* half-Heusler SnPdHf (F-43m, #216): r²SCANh volume 20.9 Å³ per atom [measured: volume = 20.83 Å³/atom (diffraction)]
* NiAs-type PbPt: r2SCAN meta-GGA volume 22.4 Å³ per atom [measured: volume = 21.49 Å³/atom (diffraction)]
* Au3Ho (Pmmn, #59): MACE-MPA-0 (a learned potential that was trained on PBE), at its own relaxed structure and not DFT's volume 20.0 Å³ per atom [measured: volume = 19.13 Å³/atom (diffraction)]
* hcp Tm (P63/mmc): r²SCAN, at 300 K with vibrations volume 30.7 Å³ per atom [measured: volume = 30.10 Å³/atom (diffraction)]
* wolframite-type WMgO4: RPBE volume 11.7 Å³ per atom [measured: volume = 10.98 Å³/atom (diffraction)]
* NaAsS2 (P21/c): r²SCAN+D3 volume 22.5 Å³ per atom [measured: volume = 23.00 Å³/atom (diffraction)]
* ZrI3 (Pmmn, #59): GGA-PBEsol volume 37.4 Å³ per atom [measured: ZrI3 (P63/mcm): volume = 37.78 Å³/atom (diffraction)]
* CrF2 (P21/c, #14): vdW-DF2 volume 14.1 Å³ per atom [measured: volume = 12.96 Å³/atom (diffraction)]